PBEsol predicts that the rhombohedral NbLiO$_{3}$ (11$\bar{2}$0) surface in R3c, #161 (10.3 Å thick film) has a ⟨d$_{NN}$⟩ of 1.878 Å, a distance between the top and bottom atomic planes of the slab of 9.626 Å and a smallest interatomic separation of 1.767 Å. r2SCAN gives the AgAu$_{3}$Pd$_{2}$ (100) surface in C2/m, #12 (6.9 Å thick film) an electron work function of 5.23 eV. r2SCAN gives the (001) surface of Ti3CN2 in I4/mmm (19.1 Å film) an electron work function of 2.91 eV. PBEsol predicts that RuIr in R-3m has a density of states N(E) averaged over approximately E$_{F}$ ± 0.2 eV of 0.879 states/eV per atom and an avg. Fermi velocity v$_{F}$ of 7.093 10⁵ m/s. PBEsol predicts that the MoSi (001) surface in P2$_{1}$3, #198 (9.7 Å thick film) has an electron work function of 4.18 eV. LDA gives neutral antisite Cd on the Te sublattice (Cd$_\text{Te}$) in zinc-blende CdTe in F$\bar{4}$3m, #216 (simulation box of 32 atoms) (remark: doubtful: the moment doesn't fit the electron count, so bands are partly filled on this k-mesh) a M$_{tot}$ per cell of 0.591 μ_B and a highest spin moment of any atom of 0.168 μ_B. r2SCAN gives the ordered Ga$_{0.25}$Al$_{0.75}$As (010) surface in Cm, #8 (9.9 Å thick film) a calculated E$_{g}$^dir of 2.054 eV. When bulk Ga0.25Al0.75As (alloy, F-43m) is measured, the smallest direct gap is 2.42 eV (300 K, Schottky barrier photoresponse). rigid-ion Morse (force field) predicts that SnSi$_{2}$GeO$_{8}$ in P1, #1 has a cell volume per atom of 16.7 Å³ per atom. WC predicts that a substitutional N impurity at the C site (N$_\text{C}$) in Si$_{7}$C in P$\bar{1}$, #2 (substituted fraction x = 1/4) (remark: doubtful: it includes the strain energy of another functional's geometry) has an energy of substitution of -1.21 eV. PBEsol gives a substitutional As impurity at the Ge site (As$_\text{Ge}$) (site 4 of 4) in SnGeSi in P3m1, #156 (with 8.33% arsenic) a unit cell dimension a of 4.152 Å, a unit-cell parameter c of 20.50 Å, a ⟨d$_{NN}$⟩ (dopant site, 4-fold coordination) of 2.527 Å and a ΔV$_{atom}$/V$_{atom}$ of 0.247 %. PBE predicts that a (100) surface slab of Al$_{4}$Ti (approximately 11 Å thick, {210} in cubic notation, with ruthenium replacing the outermost aluminum) has a density of states N(E) averaged over approximately E$_{F}$ ± 0.2 eV of 0.732 states/eV per atom. r2SCAN gives NiPtCu$_{6}$ in P$\bar{6}$m2, #187 a cell volume per atom of 11.9 Å³ per atom. HSE06 predicts that an atomically thin sheet of ordered WTe$_{1.5}$S$_{0.5}$ has a calculated bandgap of 1.48 eV. EAM (force field) gives the ZrMg (11$\bar{2}$0) surface in R$\bar{3}$m, #166 (7.6 Å thick film) a specific surface energy of 1.43 J/m^2. r2SCAN gives a neutral N monovacancy (V$_\text{N}$) in Mo$_{2}$Ti$_{2}$CN in I$\bar{4}$m2, #119 (supercell size: 30 atoms, reference: pure elements) (remark: doubtful: it includes the strain energy of another functional's geometry) a defect formation enthalpy ΔH$_{f}$ of 3.02 eV. rev-vdW-DF2 predicts that an atomically thin sheet of CdCl$_{2}$ in R$\bar{3}$m, #166 (1 ML) has a calculated E$_{g}$^dir of 3.837 eV. Measurements on bulk CdCl2 (R-3m) find a band gap of 6.4 eV (single crystal, near-normal-incidence reflectance). PBE gives the vacancy-ordered double perovskite PbCs$_{2}$Cl$_{6}$ (111) surface (12.5 Å thick film) a ⟨d$_{NN}$⟩ of 2.830 Å, a distance between the top and bottom atomic planes of the slab of 9.207 Å and a smallest interatomic separation of 2.562 Å. PBE gives the AgBa$_{2}$Sb (110) surface in Fm$\bar{3}$m, #225 (5.9 Å thick film) an ionization energy of 2.71 eV. r2SCAN gives the InAl$_{5}$Sb$_{6}$ (10$\bar{1}$0) surface in P31m, #157 (13.1 Å thick film) (remark: doubtful: it includes the strain energy of another functional's geometry) a specific surface energy of 0.57 J/m^2. PBE predicts that Sc$_{2}$Ge$_{2}$Sb$_{2}$Te$_{3}$Se$_{5}$ in Pm, #6 (remark: doubtful) has a density of states N(E) averaged over approximately E$_{F}$ ± 0.4 eV of 0.123 states/eV per atom. SevenNet-0+D3(BJ) (machine-learned potential) predicts that Nb$_{2}$NaKO$_{6}$ in R3, #146 has a cell volume per atom of 14.1 Å³ per atom. LDA gives the (110) surface of tetragonal LaC2 in I4/mmm (5.6 Å film) a density of states N(E) averaged over approximately E$_{F}$ ± 0.2 eV of 0.334 states/eV per atom. PBEsol predicts that the (110) surface of L10 FeNi in P4/mmm (8.7 Å film) has a magnetization M of 1.68 μ_B/atom. PBEsol predicts that the TiHf$_{2}$C$_{3}$ (110) surface in I4/mmm, #139 (9.1 Å thick film) has an electron work function of 4.15 eV. CHGNet 0.3.0 (machine-learned potential) gives the (001) surface of B20 NiSi in P213 (9.0 Å film) a specific surface energy of 0.62 J/m^2. PW91 predicts that the ordered Ge$_{0.5}$Si$_{0.5}$O$_{2}$ (110) surface in C222$_{1}$, #20 (15.2 Å thick film) (remark: doubtful: it includes the strain energy of another functional's geometry) has a specific surface energy of 0.90 J/m^2. PBE gives the 3R-YCuO$_{2}$ (11$\bar{2}$0) surface (5.3 Å thick film) a specific surface energy of 1.03 J/m^2. mBJ gives Ti$_{2}$NiMnO$_{6}$ in R3, #146 (remark: not the ground state) a calculated bandgap of 1.70 eV. r2SCAN gives Sb substituting for Ta in TaSiC2 in P63mc (12.5% Sb) a density of states N(E) averaged over approximately E$_{F}$ ± 0.4 eV of 0.325 states/eV per atom. PBEsol gives a substitutional N impurity at the O site (N$_\text{O}$) in calcite-type CrBO$_{3}$ (substituted fraction x = 1/24) a M$_{tot}$ per cell of 23 μ_B and a highest spin moment of any atom of 2.312 μ_B. PBE0@PBE predicts that a neutral O vacancy (site 2 of 4) in GaNbO4 in Pmc21 (24-atom cell) (remark: doubtful) has a calculated maximum bandgap in the neighbourhood of the Fermi energy of 2.474 eV. PBEsol gives a neutral Hf-on-Zr antisite in HfZrC2 in R-3m (28-atom cell) a density of states N(E) averaged over approximately E$_{F}$ ± 0.4 eV of 0.141 states/eV per atom.